DFT results

* γ-Ag2WO4 [No. 227]: PBE+D3 (remark: D3 may have made this false) lattice constant a 9.375 Å; vs measured: a = 9.35 Å (powder)
* B2 RuAl: HSE06 hybrid DFT energy of formation -0.82 eV/atom; vs measured: formation enthalpy = -124.1 kJ/mol (powder, direct synthesis calorimetry)
* apatite Ca5(PO4)3F: BLYP energy of formation -3.06 eV/atom; vs measured: formation enthalpy = -13843 kJ/mol for Ca10(PO4)6F2 (apatite)
* permingeatite (Cu3SbSe4): revPBE volume 24.1 Å³/atom; vs measured: volume = 22.59 Å³/atom (diffraction)
* wurtzite MgTe [No. 186]: HSE06+D3 volume 32.1 Å³/atom; vs measured: volume = 33.00 Å³/atom (diffraction)
* cubic Laves phase LaRh2: r2SCAN meta-GGA lattice constant a 7.651 Å; vs measured: a = 7.64 Å (experimental value quoted from earlier work)
* rock-salt SrTe [No. 225]: optB86b-vdW isotropic shear modulus 22.2 GPa, isotropic Young's modulus 55.0 GPa, isotropic Poisson's ratio 0.241, elastic constant C11 87.2 GPa, elastic constant C12 9.5 GPa, elastic constant C13 9.5 GPa
* wurtzite BeO [No. 186]: vdW-DF-cx volume 7.0 Å³/atom; vs measured: volume = 6.90 Å³/atom (diffraction)
* rock-salt CsF [No. 225], at the r²SCAN equilibrium geometry: G0W0@r2SCAN, plus r2SCAN's shift by spin-orbit coupling calculated least direct gap 9.42 eV
* AlI3 [No. 14]: HSE06, corrected for spin-orbit coupling energy of formation -0.78 eV/atom; vs measured: formation enthalpy = -313.8 kJ/mol (298 K)
* Li2MoO3(TeO3) [No. 14]: BEEF-vdW energy of formation -1.83 eV/atom
* half-Heusler HfPtSn: r2SCANh lattice constant a 6.333 Å; vs measured: a = 6.31 Å (diffraction)
* trigonal Li2ZrF6: r2SCAN+rVV10 (remark: without LO-TO splitting) top optical phonon 584 cm-1
* normal spinel MgAl2O4, at the r²SCAN equilibrium geometry: r2SCANh calculated band gap 7.08 eV
* marcasite-type RuSb2: DFT (PBEsol) volume 21.0 Å³/atom; vs measured: volume = 21.05 Å³/atom (diffraction)
* B11 ZrAg [P4/nmm]: HSE06+D3 energy of formation -0.14 eV/atom
* BaMnF4 [Cmc21]: rev-vdW-DF2 (remark: in its own antiferromagnetic order) net moment 0.00 μB/atom
* NaAl11O17 [No. 194]: DFT-LDA volume 10.3 Å³/atom; vs measured: volume = 10.53 Å³/atom (diffraction)
* BaMn2P2 [I4/mmm]: LAK isotropic shear modulus 30.8 GPa, isotropic Young's modulus 77.3 GPa, isotropic Poisson's ratio 0.256, elastic constant C11 121 GPa, elastic constant C12 17.6 GPa, elastic constant C13 28.4 GPa
* celestine (SrSO4) [No. 62]: HSE06 hybrid DFT electronic permittivity 2.58
* thortveitite-type Mn2P2O7 [C2/m]: RPBE electronic permittivity 3.33
* chalcopyrite LiInTe2 [No. 122], geometry optimized at the r²SCAN+rVV10 level: r2SCAN+rVV10 with independent particles and HSE06's gap, where absorption reaches 1 per μm calculated optical gap 2.39 eV; vs measured: band gap = 1.5 eV (tetragonal, direct)
* zinc-blende MgS, at the r²SCAN equilibrium geometry: PBE0 calculated band gap 5.21 eV
* LiYF4 [I41/a], on the r2SCAN structure: G0W0@r2SCAN calculated least direct gap 12.49 eV; vs measured: band gap = 10.3 eV (scheelite, single crystal)
* beta-Ti3Au [Pm-3n]: SCAN volume 16.1 Å³/atom; vs measured: volume = 16.54 Å³/atom (diffraction)
* NaBa2Cu3S5 [No. 12]: revPBE+D3 lattice constant a 16.236 Å, lattice constant b 5.401 Å, lattice constant c 10.287 Å, cell angle β 98.37 degrees
* antifluorite Na2Se [No. 225]: r2SCAN+D4 volume 25.8 Å³/atom; vs measured: volume = 26.31 Å³/atom (diffraction)
* Cd4As2I3 [No. 205], geometry optimized at the r²SCAN+rVV10 level: r2SCAN0 calculated band gap 3.11 eV
* monoclinic double perovskite Sr2YbNbO6: PBE0 spin moment of Yb 0.98 μB
* rock-salt BaS [No. 225]: PBE0 static permittivity 13.2; vs measured: static permittivity = 11.3
* BiCdO2Cl [No. 11], geometry optimized at the r²SCAN+rVV10 level: r2SCAN0 calculated least direct gap 5.31 eV
* Pb4FeSb6S14 [P21/c]: revPBE+D3 (remark: D3 may have made this false) lattice constant a 3.937 Å, lattice constant b 18.707 Å, lattice constant c 15.500 Å, cell angle β 91.82 degrees